{"compound": "MoSe4Ta", "space_group": "P-6m2", "system": "vanadium-on-Mo substitution, under -0.75% of biaxial strain in the (0001) plane, 1 in 4", "method": "DFT-LDA", "remark": "doubtful: it includes the strain energy of another functional's geometry", "energy of substitution [eV]": 0.15}
{"compound": "Na4ClF3", "space_group": "Pm-3m", "method": "r2SCANh", "computed energy gap [eV]": 7.19}
{"compound": "CsCl-type AlPt(110)", "system": "4.3 Å film", "method": "MEAM (force field)", "surface energy σ [J/m²]": 1.71}
{"compound": "211 MAX phase AlCZr2", "method": "PET-OMAD-S (machine-learned potential)", "volume [Å³ per atom]": 16.9}
{"compound": "MgCd2Zn3O6 (magnesium cadmium zinc oxide)", "space_group": "P3m1", "system": "substitutional boron on the zinc site (site 2 of 3), 1 out of 9", "method": "DFT (PBE)", "energy of substitution [eV]": -0.83}
{"compound": "anti-CdI2-type ditantalum carbide(10-10)", "system": "5.4 Å film", "method": "DFT (PBE)", "average DOS within approximately ±0.2 eV of the Fermi level [states/eV per atom]": 1.005}
{"compound": "magnesium metasilicate (MgSiO3)", "space_group": "C2/m", "measured": "MgSiO3 (R-3): highest zone-centre phonon 802 cm⁻¹ (powder, 293 K, Raman spectroscopy)", "method": "rigid-ion Morse (force field)", "remark": "without LO-TO splitting", "maximum zone-center phonon frequency (no LO-TO splitting) [cm^-1]": 983}
{"compound": "zincblende Sn0.5Ge0.5", "method": "MS2", "computed energy gap [eV]": 0.00}
{"compound": "B2FeNi(010)", "space_group": "Pmc21", "system": "3.9 Å film", "method": "DFT (PBE)", "remark": "doubtful", "average nearest-neighbor distance [Å]": 1.864, "height difference between the highest and lowest nuclei in the film [Å]": 2.646, "smallest interatomic separation [Å]": 1.714}
{"compound": "GaIn2S3Se", "space_group": "P3m1", "method": "DFT-LDA", "remark": "doubtful: it includes the strain energy of another functional's geometry", "E_f [eV/atom]": -0.54}
{"compound": "NbReS3Te", "space_group": "P3m1", "system": "Bi substituting for Te, 1 in 4", "method": "rev-vdW-DF2", "remark": "doubtful: it includes the strain energy of another functional's geometry", "energy of substitution [eV]": -0.09}
{"compound": "ordered Ga0.5Al0.5ScO3", "space_group": "R3", "method": "DFT (PBEsol)", "remark": "doubtful", "reciprocal of the direction-averaged inverse hole effective mass [m₀]": 1.038}
{"compound": "Ti3Ta3C4Si2", "space_group": "P3m1", "system": "neutral Ta vacancy (site 1 of 3), 48-atom cell", "method": "r2SCAN meta-GGA", "average DOS within approximately ±0.4 eV of the Fermi level [states/eV per atom]": 0.314}
{"compound": "potassium fluoride (KF)", "space_group": "Fm-3m", "measured": "formation enthalpy -567.3 kJ/mol (298 K)", "method": "DFT (PBEsol)", "E_f [eV/atom]": -2.75}
{"compound": "CdIn2Se4", "space_group": "P-42m", "measured": "a = 5.81, c = 5.81 Å (α, 300 K)", "method": "DFT (PBEsol)", "lattice parameter a [Å]": 5.774, "lattice parameter c [Å]": 5.907}
{"compound": "orthorhombic nickel monosilicide(001)", "space_group": "Pnma", "system": "11.2 Å film", "method": "PET-OMat-S (machine-learned potential)", "surface energy σ [J/m²]": 1.81}